Benchmark for BiI3-type AsI3

Formation energy. Experiment gives -58.2 kJ/mol, or -0.151 eV/atom (formation enthalpy, D0_5, trigonal, 298 K), -56.9 kJ/mol, or -0.14744 eV/atom (formation enthalpy, 298 K) and -13.6 kcal/mol, or -0.147 eV/atom (formation enthalpy, 298 K). Calculations give -0.199 eV/atom with r2SCAN+D4 and -0.209 eV/atom with r2SCAN meta-GGA.

Electronic dielectric constant. Experiment gives 3.9 (along c) and 4.8 (in the basal plane). Calculations give 6.08 with r2SCAN meta-GGA.

Band gap. Experiment gives 2.54 eV (single crystal, linear extrapolation to 0 K). Calculations give 2.44 eV with r2SCAN meta-GGA, 2.31 eV with r2SCAN+D4 and 2.87 eV with HSE06 hybrid DFT.